Calculated properties

Compound; Symmetry; Case; Method; Result; experiment
Cr7C3; Pnma; -; BLYP; ΔEf -0.01 eV per atom; formation enthalpy = -149.2 kJ/mol, or -0.1546 eV/atom (298 K, adiabatic oxygen combustion calorimetry)
orthorhombic strontium hafnium oxide; Pnma; at the r²SCAN equilibrium geometry; HSE06 with spin-orbit coupling; calculated smallest direct gap 5.75 eV; SrHfO3 (Pnma): band gap = 6.1 eV (film, spectroscopic ellipsometry)